Simulation summary

YInO3 [P63/mmc]
functional: r2SCAN meta-GGA
average Bader volume of Y: 12.7 Å3
average Bader volume of In: 13.2 Å3
average Bader volume of O: 14.9 Å3

C8H8Cl2N4Pd [P-1]
functional: r2SCAN+rVV10
electron DOS effective mass: 2.6 mₑ
CB effective density of states at 300 K: 1e+20 cm^-3
energy separation to the next conduction band: 0.13 eV
hole mass: 12 mₑ
hole DOS effective mass: 12 mₑ
effective valence band density of states (300 K): 1.1e+21 cm^-3

Ca4Bi2N [I4/mmm]
functional: r2SCAN+rVV10
Ca–N nearest-neighbor distance: 2.40 Å
Ca–Bi nearest-neighbor distance: 3.26 Å

Ba2CaB6O12 [R-3]
functional: HSE06 hybrid DFT
calculated band gap: 6.8 eV
lab value: optical gap = 6.97 eV (single crystal, UV transmission cutoff)

Ca14Zn4Al12O35 [F23]
functional: r2SCAN meta-GGA
ΔHf: -3.0 eV/atom

CoPtF6 [P-31c]
functional: r2SCAN+U
stiffness coefficient c11: 84.4 GPa
stiffness coefficient c12: 38.8 GPa
stiffness coefficient c13: 50.4 GPa
stiffness coefficient c33: 102 GPa
stiffness coefficient c44: 44.0 GPa
stiffness coefficient c15: -1.3 GPa

Rb2Mo2O7 [Ama2]
functional: r2SCAN meta-GGA
shear modulus: 13.7 GPa
Young's modulus E: 35.3 GPa
Poisson's ratio ν: 0.29
crystal density: 4.00 g/cm³
bulk modulus: 27.9 GPa
universal anisotropy index A^U: 0.10

KFePt3O8 [Cm]
functional: HSE06 hybrid DFT
calculated band gap: 2.9 eV

CoPd2Sn6 [P21/c]
functional: r2SCAN meta-GGA
ΔHf: -0.1 eV/atom

Y3Cu3Ga8 [Immm]
functional: r2SCAN meta-GGA
volume per atom: 17 Å³/atom

Rb2LaUSe4 [P2/m]
functional: r2SCAN+rVV10
electron effective mass me* at 2° from a: 0.51 mₑ
electron effective mass me* along the b direction: 0.56 mₑ
me* at 2° from the ab-plane normal: 1.0 mₑ

Y2RuInC [P4/mmm]
functional: r2SCAN meta-GGA
density of states at the Fermi energy: 0.54 per eV per atom